Cr2CO in R-3m, #166 | LDA (remark: not the ground state) | net moment 0.35 μB/atom
TiMnCl6, freestanding sheet | PBE | net moment 0.62 μB/atom
VSSe, sheet, on the lattice of MoSSe | HSE03 | net moment 0.33 μB/atom
CrZr2HfN4 in P4mm, #99 | PBE (remark: not the ground state) | net moment 0.35 μB/atom
VFeMn4O8 in C2/m, #12 | r2SCAN | net moment 0.30 μB/atom
MoHfSe2Te2, freestanding sheet | HSE06 (remark: doubtful: differences from other cells or methods may come from unequal k-meshes, smearings or other settings) | net moment 0.31 μB/atom
AuNi4Co2Fe in Pmm2, #25, +2% biaxial strain in the (100) plane, other dimensions held | PBEsol | net moment 1.05 μB/atom
ZnMnSe2 in P3m1, #156, -2.4% biaxial strain in the (11-20) plane | BLYP | net moment 1.25 μB/atom
TiV2NbO8 in Cmm2, +3.38% shear strain between [001] and [100] | PBEsol | net moment 0.25 μB/atom
VCuKN2 in P-4m2, #115, -1% uniaxial strain along [110] | PBE | net moment 0.17 μB/atom
Co3Ir in P-6m2, #187, +2% biaxial strain in the (0001) plane | PBEsol | net moment 1.26 μB/atom
Cd2CuMn in P4/mmm, #123 | r2SCAN | net moment 1.00 μB/atom
FeInO3 in P63/mmc, #194, +1.8% shear strain between [0001] and [11-20] | LDA | net moment 0.50 μB/atom
MnCrBa2O6 in P-3m1, #164, +2% biaxial strain in the (0001) plane | PBE | net moment 0.37 μB/atom
Ag5CrO4 in Pmn21 | PBE+U | net moment 0.00 μB/atom
triiron nitride in P6322, #182, +2% biaxial strain in the (11-20) plane | TPSS | net moment 1.54 μB/atom; vs experiment: unstrained Fe3N (ε, P6322): saturation moment per atom 1.5 μB
lacunar spinel AlV4S8 in F-43m, #216, +1.12% shear strain between [001] and [110] | PBE | net moment 0.38 μB/atom
iron palladium in P-6m2, #187 | PW91 | net moment 1.64 μB/atom; vs experiment: FePd (alloy, Fm-3m): saturation moment per atom 1.685 μB (magnetic induction)
FeIr3 in Pm-3m | PBE (remark: not the ground state) | net moment 0.79 μB/atom
ZnMn2CdTe4 in Pm, #6 | PBE | net moment 1.25 μB/atom
AlMo4S8 in F-43m, #216 | rev-vdW-DF2 | net moment 0.06 μB/atom
PdCo4Fe5 in P4/mmm, #123, -0.5% biaxial strain in the (001) plane | PBEsol | net moment 2.09 μB/atom
Ag2Co2AlGaO6 in Pmm2, +2.4% biaxial strain in the (001) plane | PBEsol (remark: not the ground state) | net moment 0.52 μB/atom
TaTiO4 in Pmn21, #31 | PBE | net moment 0.08 μB/atom